First-principles data

According to DFT (PBEsol), In3Al2N4Sb (space group R3m) (at 1.5 GPa) has an average volume per atom of 16.2 A^3/atom.

At the DFT (r2SCAN) level, Ga3AlN2As2 (space group P3m1) (on the lattice of In3AlN2As2) shows a mean distance to the closest neighbouring atom of 2.213 angstrom.

At the SevenNet-l3i5 (machine-learned potential) level, Y2Ni4InSi3 (space group P-4m2) shows an elastic stiffness c44 of 43.70 GPa, a Voigt-Reuss-Hill Poisson ratio ν_VRH of 0.362, a speed of sound (longitudinal, polycrystalline) of 5.369 km/s, a transverse wave speed cT in a polycrystalline solid of 2.500 km/s and a θD^el of 333.6 K.

At the GW (G0W0@PBE) level, AgCd2InSe4 (space group I-42m) shows a calculated smallest valence-to-conduction band gap at the same k-point of 0.826 eV.

At the mTASK level, Zn2CdHgSe4 (space group I-42m) shows an electron effective mass of 0.14 mₑ.

According to DFT-LDA, CH3F2NOS (space group P-1) (at 1 GPa) has a calculated smallest valence-to-conduction band gap at the same k-point of 5.290 eV.

At the hybrid DFT (HSE06) level, Ba2ZnS3 (space group Pnma) shows an a of 12.07 angstrom, a cell length b of 4.218 angstrom, a c of 12.67 angstrom, a density of 4.491 g/cm3 and a mean distance to the closest neighbouring atom of 2.631 angstrom. Measurements on it find a = 12.05, b = 4.21, c = 12.65 Å (diffraction, on the paper's own axes) and a density of 4.5 g/cm³ (orthorhombic, experimental).

According to PBEsol+D3(BJ), Na2H2Te (space group C2/c) has an average volume per atom of 18.2 A^3/atom.

At the hybrid DFT (HSE06) level, ordered Sr0.5Ca0.5O (space group P-3m1) (P-3m1 order with 12% unlike pairs) shows a density of 4.335 g/cm3, a mean distance to the closest neighbouring atom of 2.481 angstrom, an a of 3.427 angstrom and a c of 24.05 angstrom.

According to DFT (PBEsol), WNb2Mo4 (space group R3m) has an electronic DOS in a window of about ±0.2 eV centered on the Fermi energy of 0.831 states/eV per atom.

At the DFT (PBEsol) level, NaDySSe (space group R3m) shows an average volume per atom of 23.4 A^3/atom.

According to DFT (PBEsol), Ti5Co6Cu (space group Immm) has an electronic DOS in a window of about ±0.4 eV centered on the Fermi energy of 0.917 states/eV per atom, a Voigt–Reuss–Hill shear modulus of 51.43 GPa, a Young's modulus E in the Hill approximation of 142.1 GPa, a Voigt-Reuss-Hill Poisson ratio ν_VRH of 0.382, a speed of sound (longitudinal, polycrystalline) of 6.015 km/s and a transverse wave speed cT in a polycrystalline solid of 2.630 km/s.

According to hybrid DFT (HSE06), Be4Mg2SeTe5 (space group Cm) has a calculated smallest valence-to-conduction band gap at the same k-point of 2.992 eV.

At the PET-MAD-S 1.6 (machine-learned potential) level, Ga2YB2N5 (space group R3m) shows a ΔHf of -0.51 eV/atom.

At the MACE-MPA-0 (machine-learned potential) level, Pd4Co5Ni (space group P-6m2) shows a Voigt–Reuss–Hill shear modulus of 66.93 GPa, a Young's modulus E in the Hill approximation of 178.5 GPa, an elastic stiffness c11 of 285.6 GPa, an elastic stiffness c12 of 148.9 GPa, an elastic stiffness c13 of 107.7 GPa and an elastic stiffness c33 of 306.8 GPa.

At the DFT (PBEsol) level, BaSrAgBi (space group F-43m) shows an average volume per atom of 33.2 A^3/atom.

According to rev-vdW-DF2, Sn3TeS3Se2 (space group P3m1) (on the lattice of Pt3TeS3Se2) has an electronic DOS in a window of about ±0.2 eV centered on the Fermi energy of 0.337 states/eV per atom.

According to rVV10, dimanganese boride (space group Fddd) has an electronic DOS in a window of about ±0.4 eV centered on the Fermi energy of 0.994 states/eV per atom.

According to rev-vdW-DF2, Te2O2SeS (space group Pm) (+2% biaxial strain in the (001) plane) (remark: doubtful: it relaxed to a cell whose proportions differ from the given one's by over 8%) has an electron effective mass of 0.24 mₑ.

According to DFT (PBEsol), Pb4ZnS4Se (space group R3m) has an electron effective mass of 0.77 mₑ.

According to DFT (r2SCAN), PtNiCuAl (space group Pmmm) has an average volume per atom of 12.6 A^3/atom.

At the DFT (r2SCAN) level, SrCuO6I (space group P-31m) shows an average volume per atom of 14.3 A^3/atom.

At the DD-PBE0 level, Li6PO5Br (space group F-43m) shows a calculated band gap of 8.70 eV.

At the DFT (r2SCAN) level, SrIn (space group P63/mmc) shows a ΔHf of -0.40 eV/atom.

At the PET-OMat-S (machine-learned potential) level, Tl4Sb3PS4 (space group Cm) shows an average volume per atom of 30.2 A^3/atom.

According to DFT-LDA, UCoGa (space group P-62m) (+0.8% biaxial strain in the (0001) plane) has a magnetization M of 0.27 μB per atom. Experiment gives unstrained UCoGa (P-62m) a saturation moment per atom of 0.2167 μB (spontaneous magnetization).

According to MACE-MPA-0 (machine-learned potential), Pt7Ni (space group Fm-3m) has an average volume per atom of 15.2 A^3/atom.

According to SevenNet-0 (machine-learned potential), La4CoPdN4 (space group Cmmm) has a bulk modulus of 102 GPa.

According to r2SCANh, PbHSeBr (space group P63mc) has a calculated smallest valence-to-conduction band gap at the same k-point of 3.692 eV.

According to TASK, Ba3SrPd4Te4 (space group C2) (+1.5% biaxial strain in the (010) plane) has a calculated band gap of 0.53 eV.

At the r2SCAN+SOC level, ScCoC (space group P42/mmc) (spins ferromagnetic) shows an electronic DOS in a window of about ±0.4 eV centered on the Fermi energy of 0.479 states/eV per atom and a maximum magnitude of the site-projected orbital moment of 0.063 μB.

According to DFT (PBEsol), BaCo2GaAs (space group Cmme) (no spin) has an a of 5.653 angstrom, a cell length b of 12.05 angstrom, a c of 11.22 angstrom, a density of 6.953 g/cm3 and a mean distance to the closest neighbouring atom of 2.503 angstrom.